{"formula": "NaNH2 (sodium amide)", "sg": "I-4, no. 82", "xc": "r²SCAN", "formation energy [eV atom⁻¹]": -0.4, "experimental value": "NaNH2 (Fddd): formation enthalpy = -123.8 kJ/mol (298.15 K)"}
{"formula": "Mn3Cu3GeP2", "sg": "P-62m", "xc": "r²SCAN", "formation energy [eV atom⁻¹]": -0.3}
{"formula": "Au3CrPd", "sg": "Cmcm, no. 63", "xc": "r²SCAN", "formation energy [eV atom⁻¹]": -0.1}
{"formula": "Pt4Al", "sg": "I4/m", "xc": "PBE", "formation energy [eV atom⁻¹]": -0.5}
{"formula": "Fe4MoSi3", "sg": "Im-3m, no. 229", "xc": "PBE", "formation energy [eV atom⁻¹]": -0.3}
{"formula": "H6MgPd", "sg": "Fm-3m, no. 225", "xc": "r²SCAN", "formation energy [eV atom⁻¹]": 0.1}
{"formula": "NaCl-type silver fluoride", "xc": "r²SCAN", "formation energy [eV atom⁻¹]": -1.1, "experimental value": "formation enthalpy = -205 kJ/mol (at 298 K, from a thermochemical table)"}
{"formula": "CoNiO3", "sg": "R-3, no. 148", "xc": "r2SCAN+rVV10", "formation energy [eV atom⁻¹]": -1.3}